DFT results

[WC] Bi (Im-3m) (remark: doubtful: it includes the strain energy of another functional's geometry): energy relative to the Cmce structure = 48.44 meV/atom
[PBEsol+D3] Tl2Al2SSe3 (P3m1), -1.6% uniaxial strain along [1-100]: mean electron effective mass = 0.09 electron masses
[PBE] Ir2PtNiSi4 (Pm), -1% biaxial strain in the (001) plane: density of states within about 0.2 eV of the Fermi level = 0.198 states/eV per atom
[PBEsol] MgCd2ZnO4 (Amm2): volume = 13.9 Å³ per atom
[PBEsol] Mg2CdZn3O6 (Cm), uniaxial strain ∥ [001]: -2.25% (remark: doubtful): mean electronic relative permittivity = 4.483, long-wavelength refractive index (mean over directions) = 2.117
[PBEsol] SrTiO3 (P4mm), under an applied pressure of 6 GPa (remark: without LO-TO splitting): highest zone-center phonon frequency = 571 cm⁻¹ [expt.: SrTiO3 (cubic perovskite, Pm-3m) at ambient pressure: highest zone-centre phonon 544 cm⁻¹ (single crystal, 300 K, infrared ellipsometry)]
[MACE-MPA-0 (machine-learned potential)] ordered In0.5Ga1.5O3 (Cm): volume = 11.9 Å³ per atom
[SevenNet-l3i5+D3(BJ) (machine-learned potential)] rock-salt ZnO: shear modulus (Hill average) = 66.09 GPa, Young's modulus (Hill average) = 176.6 GPa, energy relative to the P42/mnm structure = 59.88 meV/atom, Poisson's ratio (Hill average) = 0.336, longitudinal speed of sound in a polycrystal = 6.277 km/s, transverse speed of sound in a polycrystal = 3.121 km/s [expt.: ZnO (P63mc): Young's modulus 124 GPa (298 K), longitudinal speed of sound 6350 m/s, transverse speed of sound 3 km/s; ZnO (hexagonal, P63mc): shear modulus 45 GPa (293 K, polycrystal average from single-crystal data), Poisson's ratio 0.358 (polycrystal, 293 K)]
[PBEsol] Ta3VO10 (Pm), under biaxial strain of +1.5% in the (100) plane, other dimensions fixed: lowest optical phonon at the zone centre (negative if imaginary) = -176.8 cm⁻¹
[MACE-MPA-0 (machine-learned potential)] HfSnS4 (P4/mmm), at 1 GPa: volume = 20.8 Å³ per atom
[PBEsol] LiNbO3-type ZnSnO3, uniaxial strain ∥ [11-20]: +1%: lattice constant a = 5.286 Å, lattice constant c = 13.98 Å, density = 6.789 g/cm³, mean distance to the nearest neighbour = 2.011 Å, shortest distance from Sn to its first shell of neighbours = 2.050 Å, longest distance from Sn to its first shell of neighbours = 2.121 Å [expt.: unstrained ZnSnO3 (R3c): a = 5.262, c = 14.003 Å (powder)]
[PBEsol] Al4GaN5 (R3m), +0.8% biaxial strain in the (0001) plane: mean electron effective mass = 0.38 electron masses
[PBE] t-ZrO2: computed smallest direct gap = 4.160 eV [expt.: ZrO2 (tetragonal, P42/nmc): smallest direct gap 5.87 eV (film, nanostructure, 5 nm layers in Al2O3 nanolaminate, Al2O3 absorption subtracted, optical transmission and reflection)]
[rVV10] tetragonal FeTe: volume = 22.3 Å³ per atom [expt.: FeTe (P63/mmc): volume 17.67 Å³/atom (diffraction)]
[EAM (force field)] FePtNi2 (Fm-3m): volume = 11.5 Å³ per atom
[LDA] PtSSe, 2D sheet, biaxial strain ε∥ = +2.4%: computed band gap = 1.33 eV
[PBE] GePbCSn (P-4m2), -0.8% biaxial strain in the (001) plane: strain normal to the (001) plane = 1.056 %
[PBE] PbSb2O6 (R-3m), under an applied pressure of 4.5 GPa: lattice constant a = 10.45 Å, lattice constant c = 11.15 Å, density = 7.742 g/cm³, mean distance to the nearest neighbour = 2.052 Å, shortest distance from Pb to its first shell of neighbours = 2.408 Å, longest distance from Pb to its first shell of neighbours = 2.784 Å
[r2SCAN] HfTi2Ta3N6 (Pmm2), uniaxial strain ∥ [001]: +1.5%: density of states within about 0.4 eV of the Fermi level = 0.386 states/eV per atom, energy relative to the unstrained cell = 2.638 meV/atom, uniaxial stress, positive in tension = 4.882 GPa
[PBE] Ti3VSi8 (C222), biaxial ε∥ = +2%, (001) plane: density of states within about 0.4 eV of the Fermi level = 0.361 states/eV per atom
[PBE] ordered GaAs0.5Sb0.5 (Pmm2): lattice constant a = 4.241 Å, lattice constant b = 12.76 Å, lattice constant c = 5.961 Å, density = 5.189 g/cm³, mean distance to the nearest neighbour = 2.556 Å, shortest distance from Sb to its first shell of neighbours = 2.643 Å
[SevenNet-0+D3(BJ) (machine-learned potential)] BC2N (Pmm2), biaxial ε∥ = -2.25%, (100) plane: lowest optical phonon at the zone centre (negative if imaginary) = 655.1 cm⁻¹
[PBE] Li2SrTa2S7 (I4/mmm), under an applied pressure of 2 GPa: volume = 19.8 Å³ per atom
[MACE-MPA-0+D3(BJ) (machine-learned potential)] LuGaAl2O6 (R3): formation energy = -3.06 eV per atom